Computed values

Formula	Symmetry	Case	expt.	Theory	Remark	Result
Cd$_{2}$ZnSeTe$_{2}$	I$\bar{4}$m2	-	-	HISS	-	atomic volume 30.5 Å³/atom
In5AlN3P3	P3m1	-	-	r2SCAN	-	DOS within ~0.4 eV of E$_{F}$ 0.053 states/eV per atom
BeZr	Cmcm	-	-	SCAN	-	calculated band gap E$_{g}$ 0.00 eV
CuInSe$_{2}$	I$\bar{4}$2m	-	CuInSe2 (I-42d): formation enthalpy = -200 kJ/mol	r²SCAN+D4	-	heat of formation -0.45 eV atom⁻¹
LaIrAl$_{6}$	P4/mmm	-	-	vdW-DF-cx	-	DOS within ~0.2 eV of E$_{F}$ 0.353 states/eV per atom
Ge4S2SeTe	C2/m	-	-	PBEsol	-	atomic volume 21.2 Å³/atom
ScMnNi$_{2}$	P4/mmm	-	-	optPBE-vdW	-	net magnetization 0.97 μB per atom
BaPb$_{2}$SnTe$_{4}$	P4/mmm	-	-	mBEEF	-	heat of formation -0.73 eV atom⁻¹
B19 TiPt	-	-	-	vdW-DF3-opt1	-	DOS within ~0.2 eV of E$_{F}$ 1.002 states/eV per atom; mean Fermi velocity ⟨v$_{F}$⟩ 3.407 10⁵ m/s
Mg$_{3}$Ca	Pm$\bar{3}$m	on the lattice of Mg3Y	-	PBEsol	-	DOS within ~0.2 eV of E$_{F}$ 0.615 states/eV per atom; orientationally averaged unscreened plasma frequency 6.276 eV; mean ρ$_{0}$ × λ over crystal directions 9.940 10⁻¹⁶ Ω m²
shcherbinaite (V$_{2}$O$_{5}$)	-	-0.5% biaxial strain in the (001) plane	unstrained V2O5 (Pmmn): volume = 12.91 Å³/atom (diffraction)	MACE-MPA-0 (machine-learned potential)	-	atomic volume 14.3 Å³/atom
TiIrCoGe	I-4m2	-1% uniaxial strain along [001]	-	PBEsol	without LO-TO splitting	top zone-centre optical mode 292 cm^-1
NaCuS	P6$_{3}$/mmc	-	-	vdW-DF-cx	-	atomic volume 17.8 Å³/atom
TiRh$_{2}$Zn	P4/mmm	-	-	LDA	-	DOS within ~0.2 eV of E$_{F}$ 0.298 states/eV per atom; mean Fermi velocity ⟨v$_{F}$⟩ 2.589 10⁵ m/s
LiCaRuGa$_{3}$	R3m	-1.5% biaxial strain in the (0001) plane	-	HISS+SOC	-	calculated band gap E$_{g}$ 0.00 eV
PdInBi	P63mc	-	-	r²SCAN+rVV10	-	atomic volume 24.0 Å³/atom